Calculated properties

When a freestanding sheet of PtO2 is calculated with HSE06@PBE, the calculated lowest direct band-gap energy E_dir is 3.819 eV.
We ran HSEsol on alpha-FeBiO3 and found that its calculated lowest direct band-gap energy E_dir is 3.116 eV and its maximum local spin moment is 4.100 μB. Measurements on it find an ordered moment of 3.9 μB (for Fe, give or take 0.2, including the spin that spreads onto neighbouring oxygen, at 5 K, by inelastic neutron scattering, on a single crystal).
When TiK2F6 [P-3m1] is calculated with r²SCAN, the calculated lowest direct band-gap energy E_dir is 5.484 eV.
When CsCl-type TlI [Pm-3m] is calculated with PBEsol, the calculated lowest direct band-gap energy E_dir is 1.764 eV. In experiments on TlI (Cmcm), the band gap is 2.79 eV.